Computed values

crystal & symmetry & system & functional & remark & result & experiment \\
\hline
monoclinic CuP$_{2}$S$_{6}$V & P2/c & - & LDA & not the ground state; doubtful: it includes the strain energy of another functional's geometry & E$_{f}$ -0.5 eV atom⁻¹ & - \\
Rb2FeF5 & P4/mmm & -1.5% uniaxial strain along [001] & r2SCAN & - & average volume per atom 19 Å^3/atom & unstrained Rb2FeF5 (Pnma): volume = 16.48 Å³/atom (diffraction) \\